DFT results

r2SCAN run on Y3Co2Ge7 [Cmmm, No. 65] finished: highest vibration at Γ, without the longitudinal shift = 306 cm⁻¹, lowest optical vibration = 42 cm⁻¹, frequency of Y in step with its own copies = 137.9 cm⁻¹
r2SCAN run on ScCrC2 [P63/mmc, No. 194] finished: highest vibration at Γ, without the longitudinal shift = 876 cm⁻¹, lowest optical vibration = 172 cm⁻¹, root-mean-square frequency of the vibrations = 469 cm⁻¹
r2SCAN run on Li2SrAl2Sn2 [R-3m] finished: highest vibration at Γ, without the longitudinal shift = 348 cm⁻¹, lowest optical vibration = 79 cm⁻¹, frequency of Sr in step with its own copies = 92.2 cm⁻¹
r2SCAN run on LaMg3Si8 [P-4m2, No. 115] finished: highest vibration at Γ, without the longitudinal shift = 525 cm⁻¹, bulk modulus under hydrostatic pressure = 64 GPa
r2SCAN run on Sc3TaN4 [Cmmm, No. 65] finished: highest vibration at Γ, without the longitudinal shift = 623 cm⁻¹, lowest optical vibration = 163 cm⁻¹, root-mean-square frequency of the vibrations = 407 cm⁻¹
r2SCAN run on LuBi3O6 [R-3, No. 148] finished: highest vibration at Γ, without the longitudinal shift = 628 cm⁻¹, scattering efficiency of the strongest Raman line between 120 and 400 cm⁻¹ = 307.4 10⁻⁹ per cm and steradian, share of the strongest Raman line between 120 and 400 cm⁻¹ in the spectrum's area = 8 %, scattering efficiency of all the Raman lines between 120 and 400 cm⁻¹, longitudinal ones aside = 1519.2 10⁻⁹ per cm and steradian
r2SCAN run on SrRhBi2 [Cmcm, No. 63] finished: highest vibration at Γ, without the longitudinal shift = 185 cm⁻¹, lowest optical vibration = 20 cm⁻¹, root-mean-square frequency of the vibrations = 101.8 cm⁻¹
r2SCAN+D4 run on As4Se3 (tetraarsenic triselenide) [Pnma, No. 62] finished: highest vibration at Γ, without the longitudinal shift = 279 cm⁻¹, share of the strongest infrared line in the strength of all = 20 %, strength of the strongest infrared line = 41 km/mol per formula unit, strength per volume of all the infrared lines = 1.03 km/mol per Å³
r2SCAN run on Ca2SnO4 [Pbam] finished: highest vibration at Γ, without the longitudinal shift = 623 cm⁻¹, scattering efficiency of the strongest Raman line between 120 and 400 cm⁻¹ = 15.0 10⁻⁹ per cm and steradian, share of the strongest Raman line between 120 and 400 cm⁻¹ in the spectrum's area = 6 %, scattering efficiency of all the Raman lines between 120 and 400 cm⁻¹, longitudinal ones aside = 58.3 10⁻⁹ per cm and steradian
r2SCAN run on MgTaRh2 [I4/mmm] finished: highest vibration at Γ, without the longitudinal shift = 327 cm⁻¹, lowest optical vibration = 133 cm⁻¹, root-mean-square frequency of the vibrations = 197 cm⁻¹
r2SCAN run on YPdGe2 [Immm, No. 71] finished: highest vibration at Γ, without the longitudinal shift = 274 cm⁻¹, lowest optical vibration = 36 cm⁻¹, frequency of Y in step with its own copies = 129.8 cm⁻¹
r2SCAN run on Ca3Ti2O7 [Cmc21, No. 36] finished: highest vibration at Γ, without the longitudinal shift = 805 cm⁻¹, strongest Raman line between 120 and 400 cm⁻¹ = 125 cm⁻¹, scattering efficiency of the strongest Raman line between 120 and 400 cm⁻¹ = 441.6 10⁻⁹ per cm and steradian, share of the strongest Raman line between 120 and 400 cm⁻¹ in the spectrum's area = 21 %, scattering efficiency of all the Raman lines between 120 and 400 cm⁻¹, longitudinal ones aside = 1641.1 10⁻⁹ per cm and steradian
r2SCAN run on scheelite-type calcium molybdate finished: highest vibration at Γ, without the longitudinal shift = 893 cm⁻¹, strongest Raman line between 120 and 400 cm⁻¹ = 323 cm⁻¹, scattering efficiency of the strongest Raman line between 120 and 400 cm⁻¹ = 188.5 10⁻⁹ per cm and steradian, share of the strongest Raman line between 120 and 400 cm⁻¹ in the spectrum's area = 15 %, scattering efficiency of all the Raman lines between 120 and 400 cm⁻¹, longitudinal ones aside = 504.3 10⁻⁹ per cm and steradian; vs observed: highest zone-centre phonon = 880 cm⁻¹ (scheelite, powder, Raman)
r2SCAN run on BaPd2SbAs [I4/mmm, No. 139] finished: highest vibration at Γ, without the longitudinal shift = 186 cm⁻¹, lowest optical vibration = 56 cm⁻¹, frequency of Ba in step with its own copies = 92.7 cm⁻¹
r2SCAN run on CeMg2Si2-type BaPd2As2 finished: highest vibration at Γ, without the longitudinal shift = 216 cm⁻¹, lowest optical vibration = 74 cm⁻¹, frequency of Ba in step with its own copies = 73.5 cm⁻¹
r2SCAN run on LaY2Ge4 [Immm, No. 71] finished: highest vibration at Γ, without the longitudinal shift = 219 cm⁻¹, lowest optical vibration = 49 cm⁻¹, frequency of La in step with its own copies = 99.9 cm⁻¹